Calculated properties

[r2SCAN] L21 SnCuRh2: volume = 14.6 Å³/atom; vs observed: volume = 14.51 Å³/atom (diffraction)
[PBE] ZnHgSeTe (space group #160), +2.4% biaxial strain parallel to (0001): energy relative to the unstrained cell = 8.415 meV/atom, mean in-plane stress, positive in tension = 1.812 GPa